Computed values

Crystal; Symmetry; Case; measured; Theory; Result
rhombohedral Sc4ZnMgO8; R3m, No. 160; -; -; r²SCAN+D3(BJ)-ATM; mean electron mass 1.05 m_e
4H-Au; P6_3/mmc, No. 194; -; Au (Fm-3m): volume = 16.96 Å³/atom (diffraction); DFT (PBEsol); volume 17 Å³/atom
BeAg2SnTe4; I-42m; +0.75% shear strain between [100] and [001]; -; PET-OMAD-S (machine-learned potential); "energy relative to the unstrained cell 0.113 meV/atom; shear stress 0.160 GPa"
W2Ti2Ge3Si5; P4mm; -; -; DFT (PBEsol); phonon-limited resistivity at 300 K 18 μΩ cm